Simulation summary

Within HSE06+D3, Sc2C (P-3m1) is found to have a calculated electronic band gap of 0.00 eV.
Pt5InBi (P4/mmm) was studied in r2SCAN, where its magnetic moment equals 0.00 μB per atom.
ordered Sn0.5Ge0.5S (R3m) was studied in r2SCAN, where its crystal density equals 3.85 g/cm3, its formation energy with respect to competing phases equals 125 meV/atom and its cohesive energy equals 3.54 eV per atom.
Within strained cells' stresses (r2SCAN), TiFeRhAl (F-43m) (temperature: 300, bands: hse06, carriers: electrons, doping: 19) is found to have an AMSET input longitudinal modulus of 392 GPa.
ErHg3 (P63/mmc) was studied in r2SCAN, where its average volume per atom equals 22.8 Å3/atom.
Within Boltzmann equation in r2SCAN+U, cesium manganate (Pnma) (temperature: 300) is found to have a r2SCAN+U BTE mode-averaged phonon linewidth normalized by frequency at 300 K of 37.6 %.
Within r2SCAN+rVV10, ordered Hf0.5Zr0.5S3 (Pm) is found to have a crystal density of 4.64 g/cm3, a formation energy with respect to competing phases of 0 meV/atom and a cohesive energy of 5.31 eV per atom.
Experimentally, GaSe (P-6m2) has a formation enthalpy of -159 kJ/mol (298 K). GaSe (P-6m2) was studied in vdW-DF-cx, where its formation enthalpy equals -0.55 eV per atom.